Calculated properties

Calculations on monoclinic indium germanate (+2.4% strain applied along the [001] axis) with MACE-MPA-0+D3(BJ) (machine-learned potential) yield a mean atomic volume of 13.3 Å³ per atom. Measurements on unstrained In2Ge2O7 (C2/m) find a volume of 12.54 Å³/atom (diffraction).
Calculations on TaPtS₂Se₂ (space group P3̄m1, no. 164) ((0001) in-plane biaxial strain of +0.5%) with PBE+D3(BJ) yield a calculated E_g of 0.00 eV.